Cd8S5Te3 (Cm), P substituting for S (site 5 of 5), 1 in 10 / r²SCAN+rVV10 / substitution energy 2.15 eV
tetragonal MgCd4S3Te2 (I-4m2) / DFT (PBEsol) (remark: doubtful) / harmonic average of the effective mass of holes over crystal directions 0.289 m_0
trigonal CaInAlF6 (P312), Cu-on-Ca substitution (Cu_Ca), 1 of 6 replaced / r2SCAN meta-GGA / substitution energy 7.07 eV
monoclinic Mg5Zn3 (C2/m), Ga-on-Zn substitution (Ga_Zn) (next to 8 Mg and 4 Zn), 1 of 12 replaced / r2SCAN meta-GGA (remark: doubtful) / substitution energy -0.05 eV
rhombohedral Y2Rh3Cu (R-3m), neutral Y vacancy defect (v_Y), relative to the pure elements, supercell of 24 atoms / r2SCAN meta-GGA / formation enthalpy 1.93 eV
hexagonal Sr7Au3 (P63mc), neutral Sr vacancy defect (v_Sr) (site 2 of 3), 40 atoms per supercell / HSE06 hybrid DFT / near-Fermi-level density of states (DOS, window half-width ≈ 0.4 eV) 0.635 states/eV per atom
tetragonal BaIr2B2 (I4/mmm) / PET-OMat-S (machine-learned potential) / cell volume per atom 18.3 Å3/atom
trigonal HfTi3C2As2(11-20) slab (P3m1), 4.8 Å thick film / HSE06 hybrid DFT / near-Fermi-level density of states (DOS, window half-width ≈ 0.2 eV) 0.230 states/eV per atom
triclinic Ba3Ag8Ga3 (P-1) / HSE06 hybrid DFT / near-Fermi-level density of states (DOS, window half-width ≈ 0.4 eV) 0.432 states/eV per atom
monoclinic In3AlP2As2 (C2), neutral P-on-In antisite defect (P_In) (site 2 of 2), relative to the pure elements, supercell of 32 atoms / DFT (PBEsol) / formation enthalpy 2.09 eV
SrO2 (Cmcm), In substituting for Sr, 1 in 12 / r²SCAN50 / calculated maximum bandgap in the neighbourhood of the Fermi energy 4.401 eV / calculated ε(lowest unoccupied) − ε(highest occupied) 4.401 eV / net spin magnetic moment per cell 1 μB / maximum spin magnetic moment on a single atom 0.528 μB
orthorhombic BeZnSe2(1 0 0) slab (Pmn21), 9.5 Å thick film / HSE06 hybrid DFT / mean nearest-neighbour distance 2.252 Å / film thickness (nucleus to nucleus) 8.150 Å / minimum distance between any two atoms 2.152 Å
tetragonal Sc3Ru2Al (P4/mmm) / DFT (PBEsol) / elastic stiffness c33 157.2 GPa / elastic stiffness c44 60.67 GPa / Poisson's ratio (Hill) 0.285 / polycrystalline longitudinal sound velocity 5.809 km s⁻¹ / transverse acoustic velocity vT in polycrystalline form 3.188 km s⁻¹ / Debye temperature derived from elastic moduli 411.7 K
trigonal Sn2Pt3S3Se7 (P3m1), neutral Pt vacancy defect (v_Pt) (site 1 of 3), relative to the pure elements, supercell of 45 atoms / optB88-vdW (remark: doubtful: it includes the strain energy of another functional's geometry) / formation enthalpy 3.57 eV
hexagonal Y2Ni2Te (P-6m2) / MS1 / near-Fermi-level density of states (DOS, window half-width ≈ 0.2 eV) 1.105 states/eV per atom
tetragonal LaRu2GeSi(1 0 0) slab (I4mm), 8.5 Å thick film / r2SCAN meta-GGA / near-Fermi-level density of states (DOS, window half-width ≈ 0.2 eV) 0.764 states/eV per atom
Sc2Zr3Zn2 (R3m), neutral Zn vacancy (next to 4 Sc, 3 Zn and 4 Zr), 28-atom cell / HISS / near-Fermi-level density of states (DOS, window half-width ≈ 0.4 eV) 0.500 states/eV per atom
CrPt3 (P63/mmc) / r2SCAN meta-GGA / cell volume per atom 14.8 Å3/atom [experiment: CrPt3 (Pm-3m): volume 14.52 Å³/atom (diffraction)]
hexagonal NiZn2Al6 (P-62m) / HSE12s / near-Fermi-level density of states (DOS, window half-width ≈ 0.2 eV) 0.244 states/eV per atom
Mg2YAs2, (11-20)-oriented film, ~11 Å thick, indexed on the ordered crystal's axes, outermost Mg replaced by Cd / DFT-LDA / work function Φ 4.30 eV
Na2LiTlCl6 (R3), neutral Cl vacancy (site 1 of 2), 40-atom cell / r2SCAN meta-GGA / calculated maximum bandgap in the neighbourhood of the Fermi energy 2.795 eV / calculated ε(lowest unoccupied) − ε(highest occupied) 0.509 eV
TaPt2 (I4/mmm) / DFT (PBEsol) / ΔHf -0.75 eV/atom
Ti3AgCu4 (Pmm2), neutral Cu vacancy (next to 4 Cu and 8 Ti), 32-atom cell / HSE06 hybrid DFT / near-Fermi-level density of states (DOS, window half-width ≈ 0.4 eV) 0.554 states/eV per atom
tetragonal Ru2Ge3, Ag-on-Ru substitution (Ag_Ru) (site 1 of 3), 1 of 16 replaced / DFT (PBEsol) / calculated ε(lowest unoccupied) − ε(highest occupied) 0.000 eV